Computed values

Compound; Symmetry; System; Theory; Remark; CBM depth below vacuum [eV]; experimental value
GeSb2Se2Te2; R3m, #160; 2D sheet, layer count 2; rVV10; doubtful; 4.66; -
PtSnS; P213, #198; (001) face, slab thickness = 12.2 Å; PBE; -; 4.54; -
ScAl3N4; P3m1, #156; (11-20) face, slab thickness = 8.0 Å; vdW-DF-cx; -; 2.32; -
scheelite-type NaO4I; -; (001) face, slab thickness = 8.5 Å; HSEsol; -; 5.45; -
Bi2SSe2; R-3m; sheet, 1 layer; LDA; -; 5.32; -
cotunnite (PbCl2); Pnma; (100) surface, 15.1 Å film; LAK; -; 2.63; -
orthorhombic SnSe; Pnma, #62; 2D sheet, layer count 3; HSE06@PBE; -; 3.48; SnSe (orthorhombic (GeS-type, Pnma)): electron affinity 4.03 eV ((100) face, photoemission plus optical absorption)
GeAsSe; Pnna; sheet, 2 layers; r2SCAN+D3(BJ); -; 3.79; -